[PBEsol] ordered W0.5Mo1.5Nb [P4/mmm, tetragonal]: near-Fermi-level density of states (DOS, window half-width ≈ 0.2 eV) = 0.530 states/eV per atom, Voigt–Reuss–Hill shear modulus = 105.2 GPa, modulus of elasticity (Hill average) = 277.1 GPa, second-order elastic constant C11 = 443.9 GPa, second-order elastic constant C12 = 160.6 GPa, second-order elastic constant C13 = 158.1 GPa
[HSE06] Cd4BiTeSBr [I-4m2], on the lattice of Ca4BiTeSBr: computed band gap = 0.00 eV
[HSE06] Ba3In2WO9 [P-3m1]: computed band gap = 3.87 eV
[DD-RSH-CAM+SOC] Ba2ZrGeO6 [Fm-3m, cubic]: computed minimum vertical band gap = 6.934 eV
[PBEsol] Pb5C3Ge2 [I-4m2, tetragonal]: calculated density = 8.685 g/cm³, mean distance to the closest neighbouring atom = 2.437 Å, length of lattice vector a = 3.959 Å, c lattice constant = 29.70 Å, average distance from the Pb site to its first coordination shell = 2.425 Å
[r2SCAN] alpha-elemental boron [R-3m, rhombohedral], biaxially strained by +2.4% in the (0001) plane: volume = 7.6 Å^3/atom; vs lab value: unstrained B (R-3m): volume 7.32 Å³/atom (diffraction)
[r2SCAN] HfSnGe2O8 [Cmmm, orthorhombic] (remark: without LO-TO splitting): maximum zone-center phonon frequency (no LO-TO splitting) = 820 cm-1
[HSE06] zinc aluminum selenide [I-42m, tetragonal], biaxially strained by +2% in the (110) plane: computed minimum vertical band gap = 2.789 eV, E(ε) − E(0) = 6.009 meV atom⁻¹, average in-plane stress (tensile positive) = 1.925 GPa; vs lab value: ZnAl2Se4 (I-4): band gap 3.52 eV (at 13 K, by optical spectroscopy, on a single crystal)